{"compound": "SrCaCd₄Sb₄", "space_group": "P3̄m1, trigonal", "system": "+1% (0001) biaxial strain", "method": "PBE", "remark": "doubtful: it includes the strain energy of another functional's geometry", "strain energy [meV atom⁻¹]": -3.590}
{"compound": "LaSb₂ (lanthanum diantimonide)", "space_group": "Cmcm, orthorhombic", "system": "-1% (001) biaxial strain", "method": "PBEsol", "longest La–X distance (X = first-shell neighbor) [Å]": 3.612, "strain component in the direction normal to (001) [%]": 0.951}
{"compound": "WS₂ (tungsten disulfide)", "space_group": "P6₃/mmc, hexagonal", "system": "+4.5% (0001) biaxial strain", "method": "GFN1-xTB (tight binding)", "strain energy [meV atom⁻¹]": 47.23, "avg. in-plane stress (+ = tension) [GPa]": 9.212}
{"compound": "Fe₃C (iron carbide)", "space_group": "Pnma, orthorhombic", "system": "+0.75% (100) biaxial strain", "experiment": "unstrained Fe3C (Pnma): volume 9.70 Å³/atom (300 K, diffraction)", "method": "PBEsol", "volume per atom [A^3/atom]": 9.1}